{"compound": "Bi2CoTe5", "space_group": "P1", "method": "r²SCAN+rVV10", "density [g/cm³]": 7.52, "energy above competing phases [meV/atom]": 38, "cohesive energy [eV/atom]": 3.03, "states at Fermi level [per eV per atom]": 0.15}
{"compound": "AlGaNi2S5", "space_group": "P63mc", "method": "DFT-r2SCAN", "magnetic moment [μB per atom]": 0.00}
{"compound": "GeO4Sn2", "space_group": "Pbam", "method": "r²SCAN+rVV10", "magnetic moment [μB per atom]": 0.00}
{"compound": "CuF5Mo", "space_group": "P-1", "method": "r²SCAN+U", "shear modulus [GPa]": 26, "Young's modulus [GPa]": 65}
{"compound": "Co3Fe5Ni2", "space_group": "P2/m", "method": "DFT-r2SCAN", "largest atomic moment [μB]": 3.10, "magnetisation [T]": 2.25, "size of the spin polarisation at Fermi level [%]": 40, "lead of parallel spins over the best other order [meV per magnetic atom]": 41}
{"compound": "B2Fe2IrMn", "space_group": "I41md", "method": "DFT-r2SCAN", "formation energy [eV per atom]": -0.24}
{"compound": "AsNaSr", "space_group": "P4/nmm", "method": "the relaxation of a second structure type (r²SCAN)", "calculated functional's gap in the half-Heusler form [eV]": 1.79}
{"compound": "Br2Cl4Mo2O", "space_group": "P-1", "method": "r²SCAN+rVV10", "magnetic moment [μB per atom]": 0.00}
{"compound": "B2CuTa2", "space_group": "R-3m", "method": "DFT-r2SCAN", "magnetic moment [μB per atom]": 0.00}
{"compound": "ErGeV", "space_group": "P4/nmm", "method": "DFT-r2SCAN", "formation energy [eV per atom]": -0.67}
{"compound": "Fe2Ni3Zn", "space_group": "Cmmm", "method": "DFT-r2SCAN", "magnetic moment [μB per atom]": 1.34}
{"compound": "Fe2PdS4", "space_group": "C2/c", "method": "r²SCAN+rVV10", "density [g/cm³]": 4.13, "energy above competing phases [meV/atom]": 106, "cohesive energy [eV/atom]": 4.23}
{"compound": "Ta2Bi2O", "space_group": "Cmmm", "method": "r²SCAN+rVV10", "formation energy [eV per atom]": -0.62}
{"compound": "HfSc2Si", "space_group": "P42/n", "method": "DFT-r2SCAN", "remark": "the magnetic order is undecided", "magnetic moment [μB per atom]": 0.19}
{"compound": "Al5Fe6Nb", "space_group": "P2/m", "method": "DFT-r2SCAN", "volume [Å³ per atom]": 12.8}
{"compound": "CoSi2Ta", "space_group": "Pnma", "method": "DFT-r2SCAN", "formation energy [eV per atom]": -0.52}
{"compound": "Pd3Se4Y", "space_group": "Pm-3n", "method": "r²SCAN+rVV10", "volume [Å³ per atom]": 21.1}
{"compound": "santarosaite (B2CuO4)", "method": "r²SCAN+U+rVV10", "remark": "the magnetic order is undecided", "largest atomic moment [μB]": 0.73, "magnetisation [T]": 0.13, "lead of parallel spins over the best other order [meV per magnetic atom]": -3}
{"compound": "brucite-type H2MnO2", "method": "r²SCAN+U", "formation energy [eV per atom]": -1.47, "experimental value": "formation enthalpy -695.4 kJ/mol, or -1.441 eV/atom (298 K, precipitate)"}
{"compound": "KO3V", "space_group": "Pbcm", "method": "DFT-r2SCAN", "bulk modulus [GPa]": 32, "experimental value": "bulk modulus 84.7 GPa (single crystal, isothermal, linear P-V fit, single-crystal XRD)"}
{"compound": "Ru7Si8", "space_group": "P1", "method": "derived from the RPA on the volume (on r²SCAN's orbitals)", "density by the RPA [g/cm³]": 7.64}
{"compound": "Bi2IrSe5", "space_group": "P-1", "method": "r²SCAN+rVV10", "density [g/cm³]": 8.28, "energy above competing phases [meV/atom]": 129, "cohesive energy [eV/atom]": 3.58, "states at Fermi level [per eV per atom]": 0.04}
{"compound": "BiIn2Sr", "space_group": "P4/mmm", "method": "DFT-r2SCAN", "magnetic moment [μB per atom]": 0.00}
{"compound": "CuNiSc2(10-2) surface", "space_group": "P21/m", "system": "nonmagnetic calculation", "method": "DFT-r2SCAN", "surface energy [J/m²]": 1.52}
{"compound": "GeMn2Nb4", "space_group": "P6/mmm", "method": "DFT-r2SCAN", "magnetic moment [μB per atom]": 0.00}
{"compound": "FKMoNiO4", "space_group": "C2/c", "method": "DFT-r2SCAN", "largest altermagnetic splitting [eV]": 0.18, "mean altermagnetic splitting [eV]": 0.025, "lead of the best altermagnetic order over the best other [meV per magnetic atom]": 1.2}
{"compound": "Ag3Fe3Al2O3F12", "space_group": "R32", "method": "DFT-r2SCAN", "density [g/cm³]": 4.57, "energy above competing phases [meV/atom]": 63, "cohesive energy [eV/atom]": 4.55}
{"compound": "Cu2IrO5Sr2", "space_group": "C2/c", "method": "DFT-r2SCAN", "formation energy [eV per atom]": -1.62}
{"compound": "Cu2GeO4", "space_group": "C2/m", "system": "transition: Néel", "method": "HSE06 fit to orders, Monte Carlo", "Néel temperature by the fit to orders in HSE06 [K]": 134, "experimental value": "Cu2GeO4 (spinel, I41/amd): Néel temperature 33 K"}
{"compound": "BaHfSe3", "space_group": "Pnma", "method": "r²SCAN+rVV10", "volume [Å³ per atom]": 27.6}
{"compound": "MgS4ScTi", "space_group": "Imma", "method": "DFT-r2SCAN", "formation energy [eV per atom]": -1.81}
{"compound": "Li2O3Rh", "space_group": "C2/m", "method": "DFT-r2SCAN", "bulk modulus [GPa]": 114, "experimental value": "bulk modulus 100.4 GPa (monoclinic honeycomb, low-pressure phase, 300 K, high-pressure powder XRD)"}